Calculated properties

InAgSe$_{2}$ in P3m1 | PBEsol | mean atomic volume 27.6 A^3/atom [expt.: InAgSe2 (I-42d): volume = 27.00 Å³/atom (diffraction)]
TiTeSe$_{4}$ in C2/m, constrained to the ZrTeSe$_{4}$ lattice | HSE06+D3(BJ) | calculated electronic band gap 0.37 eV
CdSiN2 in I-4m2 | r2SCAN | E$_{f}$ 0.43 eV per atom
Pb$_{3}$SSe$_{2}$ in C2/c | r²SCAN+rVV10 | mean atomic volume 28.0 A^3/atom
Ir$_{3}$EuB$_{2}$ in P6/mmm | r2SCAN | lowest Γ-point phonon frequency excluding acoustic modes (imaginary reported as negative) 95.21 cm^-1
GaLaCa$_{2}$N in P4/mmm | HSE06 | calculated electronic band gap 0.00 eV
WC-type ZrS in P-6m2, +2% biaxial strain in the (10-10) plane, other dimensions held | GFN1-xTB (tight binding) | near-Fermi-level density of states (DOS, window half-width ≈ 0.2 eV) 1.622 states/eV per atom | Fermi-surface average of v$_{F}$ 0.606 10⁵ m/s | strain energy E$_{s}$ 7.781 meV/atom | average in-plane stress (σ$_{xx}$ + σ$_{yy}$)/2 (tensile > 0) 2.725 GPa
ZnMg$_{5}$S$_{2}$Se$_{2}$Te$_{2}$ in P1 | LDA (remark: doubtful: it includes the strain energy of another functional's geometry) | mixing energy relative to Zn$_{3}$SSeTe and Mg$_{3}$SSeTe in the Cm structure 16.09 meV/atom
La$_{2}$ZnN$_{2}$ in I4/mmm | PET-MAD-S 1.6 (machine-learned potential) (remark: without LO-TO splitting) | highest-frequency Γ mode without LO–TO splitting 488 cm^-1
ZnCdMg$_{2}$Te$_{4}$ in R3m | SevenNet-l3i5 (machine-learned potential) | bulk modulus K 35 GPa
ZrRu$_{2}$Ge in P4/mmm | RPA@r²SCAN (remark: doubtful: the cell and its end members may not have kept one structure) | mixing energy relative to RuGe and RuZr in the Pm$\bar{3}$m structure -126.9 meV/atom
Co$_{2}$RuScC in P4/mmm, (001)-plane biaxial strain: -2% | PBEsol+SOC | near-Fermi-level density of states (DOS, window half-width ≈ 0.2 eV) 0.453 states/eV per atom | largest local spin magnetic moment μ$_{spin}$ 0.494 Bohr magnetons | largest orbital moment magnitude on any atom 0.010 Bohr magnetons
Pt$_{3}$Pd$_{3}$Hf$_{2}$ in Fmmm | PET-OMAD-S (machine-learned potential) | aggregate shear-wave velocity V$_{S}$ 2.465 km/s | Debye temperature derived from elastic moduli 327.4 K
Zn$_{5}$SSe$_{3}$Te in R3m | r2SCAN | ρ 6.266 g cm⁻³ | average nearest-neighbour interatomic distance 2.629 Å | length of lattice vector a 3.761 Å | unit cell dimension c 46.95 Å | average nearest-neighbor distance at the 6-coordinate Zn site 2.680 Å
FrRb3Br4 in Cmmm | PBEsol | bulk modulus K 13 GPa
Sn$_{3}$Ni$_{2}$Cu$_{4}$Sb$_{3}$ in R32 | HSE06 | near-Fermi-level density of states (DOS, window half-width ≈ 0.4 eV) 0.328 states/eV per atom | Hill-averaged shear modulus G$_{H}$ 34.42 GPa | Young's modulus (Voigt–Reuss–Hill average) 92.13 GPa | max. Γ phonon freq. (computed cell) 239.8 cm^-1 | mixing energy relative to Ni$_{2}$SnSb and Cu$_{2}$SnSb in the P$\bar{6}$m2 structure 6.650 meV/atom | ν$_{VRH}$ 0.338